Computed values

1. tetragonal Sr2CuInO3S (space group P4/nmm, No. 129), Ba_{Sr} center (4-fold site), 1 in 8: DFT-PBEsol theoretical widest gap near the Fermi level 0.679 eV, theoretical gap between filled and empty levels 0.679 eV; vs experiment: undoped Sr2CuInO3S (P4/nmm): band gap 2.29 eV (powder, diffuse reflectance)